## Au3InPd4 [P-3m1, No. 164]
PET-MAD-S 1.6 (machine-learned potential) results
c11: 96.44 GPa
c12: 138.6 GPa
c13: 101.3 GPa
c33: 174.2 GPa
c44: 53.31 GPa

## C15 CaPd2 [Fd-3m, No. 227]
r²SCAN results
cell volume per atom: 18.9 Å³/atom

## ScTlS2 [P6_3/mmc, No. 194]
PW91 results
remark: doubtful
electron effective mass: 1.42 m0

## Ag3In2CoO6 [C2/m]
GGA-PBEsol results
directionally averaged hole effective mass (harmonic mean): 1.199 m0

## In2GaAl3As6 [P3m1, No. 156]
GFN1-xTB (tight binding) results
cell volume per atom: 23.4 Å³/atom

## Hg3S2Te [C2], P1 order with 13% unlike pairs
r²SCAN+D3(BJ) results
remark: doubtful: it includes the strain energy of another functional's geometry
E − E(C2 order, 27% unlike pairs): -4.714 meV/atom

## ordered W0.5Mo0.5Si2 [Cmmm, No. 65], (100) plane strained biaxially by +3%
GGA-PBE results
N(E) within ~0.2 eV of EF: 0.103 states/eV per atom

## NbWCo4 [F-43m], +3% uniaxial strain along [001], other dimensions held
GGA-PBEsol results
remark: doubtful
net spin moment: 0.20 μ_B/atom

## Fe3CoPdNi [Cm, No. 8]
GGA-PBEsol results
cell volume per atom: 11.6 Å³/atom

## RhCo [R-3m], -1% uniaxial strain along [11-20]
CHGNet 0.3.0 (machine-learned potential) results
cell volume per atom: 12.7 Å³/atom

## BeZn4Se5 [I-4m2, No. 119]
LAK results
computed energy band gap: 2.57 eV

## VPtSe4 [C2/m, No. 12]
vdW-DF2 results
net spin moment: 0.21 μ_B/atom

## Sn2GeSiS8 [Cmm2]
GGA-PBEsol results
formation energy: -0.23 eV atom⁻¹

## MgCd5S6 [P3m1, No. 156], cell parameters taken from MgCd5Se6
GGA-PBEsol results
computed minimum vertical band gap: 0.971 eV

## ordered Sn0.2Ge0.4Si0.4 [Cm, No. 8]
GGA-PBE results
remark: doubtful: it includes the strain energy of another functional's geometry
formation energy: 0.09 eV atom⁻¹

## TiO2-II [Pbcn, No. 60], -0.8% uniaxial deformation along [001]
Buckingham (force field) results
strain energy: 0.547 meV/atom
uniaxial stress (tension positive): -2.190 GPa

## BaSi6N8 [Imm2, No. 44], +1% (100) biaxial strain, out-of-plane dimension fixed
GGA-PBE results
directionally averaged hole effective mass (harmonic mean): 1.670 m0
strain energy: 2.873 meV/atom
mean in-plane normal stress in the tension-positive convention: 3.898 GPa

## Ta3V7Ge6 [P-62m], +3% biaxial strain in the (10-10) plane
GGA-PBE results
N(E) within ~0.4 eV of EF: 0.778 states/eV per atom
strain energy: 27.82 meV/atom
mean in-plane normal stress in the tension-positive convention: 9.123 GPa

## hcp Hf [P6_3/mmc, No. 194]
rSCAN results
cell volume per atom: 22.4 Å³/atom
lab value: volume = 22.38 Å³/atom (diffraction)

## hexagonal WC [P-6m2, No. 187]
WC results
N(E) within ~0.2 eV of EF: 0.148 states/eV per atom

## ordered LiCl0.8Br0.2 [I4/mmm, No. 139]
PET-OMat-S (machine-learned potential) results
formation energy: -1.89 eV atom⁻¹

## beta-NaHSO4, [100]–[010] shear strain: +1.2%
GGA-PBE results
electron effective mass: 0.56 m0

## RuO4 [C2/c], +1.5% biaxial strain in the (100) plane
rev-vdW-DF2 results
computed minimum vertical band gap: 2.423 eV

## ordered Ga0.75Al0.25 [I4/mmm, No. 139], 8 GPa
PET-MAD-S 1.6 (machine-learned potential) results
cell volume per atom: 15.2 Å³/atom

## In3Al4P3As4 [R3m, No. 160], 3 GPa
PBE+D3(BJ) results
computed energy band gap: 0.89 eV

## ordered InP0.75As0.25 [Amm2, No. 38]
GGA-PBE results
cell volume per atom: 27.2 Å³/atom

## ordered In0.375Ga0.625P [Pm, No. 6]
vdW-DF-C09 results
computed minimum vertical band gap: 1.118 eV

## Mg3SeTe2 [C2/m, No. 12]
GGA-PBEsol results
directionally averaged hole effective mass (harmonic mean): 0.301 m0

## rock-salt PbSe, 1 GPa
GGA-PBEsol results
temperature of fusion (T_fus): 1385 K
lab value: PbSe (Fm-3m) at ambient pressure: melting point = 1065 °C (congruent, liquidus maximum at 50.005 at.% Se)

## TiCu [P-6m2], at 7.5 GPa
GGA-PBE results
computed energy band gap: 0.00 eV

## wurtzite CdTe [P6_3mc, No. 186], 0.5 GPa
PBE+D3(BJ) results
computed minimum vertical band gap: 0.815 eV
lab value: CdTe (P63mc): band gap = 1.47 eV (film, UV-Vis absorption)

## RuCoNi2 [F-43m, No. 216]
GGA-PBEsol results
average electron speed at the Fermi level: 1.647 10⁵ m/s
DOS spin polarization near EF: 2.68 %
largest single-site spin moment (m_max): 1.701 μ_B